{"compound": "KLiBi2O6", "space_group": "R32", "method": "GGA-PBEsol", "remark": "doubtful: the gap is so narrow that the bands may be inverted", "harmonic mean of the directional hole effective masses [m_0]": 2.888}
{"compound": "MgAg2La", "space_group": "Fm-3m", "method": "vdW-DF-C09", "volume per atom [Å3/atom]": 22.7}
{"compound": "Sn2BiTaO6", "space_group": "Fm-3m", "method": "r2SCAN meta-GGA", "m_e* [m_0]": 0.32}
{"compound": "TaWRh3Cu", "space_group": "R3m", "system": "constrained to the TaWCo3Cu lattice", "method": "GGA-PBE", "electronic DOS in a window of about ±0.2 eV centered on the Fermi energy [states/eV per atom]": 0.869}
{"compound": "HfZr4N5", "space_group": "I4/m", "system": "biaxially strained by +3.6% in the (100) plane", "method": "MACE-MPA-0 (machine-learned potential)", "strain energy [meV atom⁻¹]": 43.74, "average in-plane stress (tensile positive) [GPa]": 14.87}
{"compound": "TaVNb2S8", "system": "two-dimensional structure, under an in-plane biaxial strain of -2.4%", "method": "GGA-PBE", "remark": "doubtful", "spin polarization around the Fermi energy [%]": 25.81, "strain energy [meV atom⁻¹]": 11.78}
{"compound": "Pt2HgTe3", "space_group": "P-3m1", "system": "biaxially strained by -2% in the (0001) plane", "method": "GGA-PBEsol", "calculated band gap [eV]": 0.00}
{"compound": "Fe5CoNi2B8", "space_group": "Pm", "system": "-2% axial strain in the [100] direction", "method": "MACE-MPA-0 (machine-learned potential)", "strain energy [meV atom⁻¹]": 2.024, "uniaxial stress (tension positive) [GPa]": -4.231}
{"compound": "AlNi", "space_group": "R-3m", "system": "biaxially strained by +4.5% in the (0001) plane", "method": "GGA-PBEsol", "strain perpendicular to the (0001) plane [%]": -2.385}
{"compound": "GaAlBAs3", "space_group": "P3m1", "system": "biaxially strained by -0.8% in the (0001) plane", "method": "GGA-PBE", "remark": "doubtful: the gap is so narrow that the bands may be inverted", "harmonic mean of the directional hole effective masses [m_0]": 0.122}
{"compound": "WN (tungsten mononitride)", "space_group": "P63mc", "method": "PET-OMat-S (machine-learned potential)", "volume per atom [Å3/atom]": 12.0, "lab value": "WN (P-6m2): volume 10.23 Å³/atom (diffraction)"}
{"compound": "CsLuC2O6", "space_group": "C2/c", "method": "MS2", "m_e* [m_0]": 1.07}
{"compound": "Al4PAs2Sb", "space_group": "R3m", "method": "GGA-PBEsol", "E_f [eV atom⁻¹]": -0.34}
{"compound": "Ti2Co3Al3", "space_group": "P-4m2", "method": "PET-OMat-S (machine-learned potential)", "c44 [GPa]": 82.60, "Poisson's ratio (Voigt–Reuss–Hill average)": 0.341}
{"compound": "WCo", "space_group": "R-3m", "method": "GGA-PBEsol", "density [g/cc]": 15.34, "average nearest-neighbor distance ⟨d_NN⟩ [angstrom]": 2.622, "lattice parameter along the a axis [angstrom]": 2.676, "c-axis lattice parameter [angstrom]": 12.71, "average distance from the Co site to its 12 nearest neighbors [angstrom]": 2.649}
{"compound": "VS2 (vanadium(IV) sulfide)", "system": "two-dimensional structure, constrained to the VSe2 lattice", "method": "r2SCAN meta-GGA", "calculated band gap [eV]": 0.00}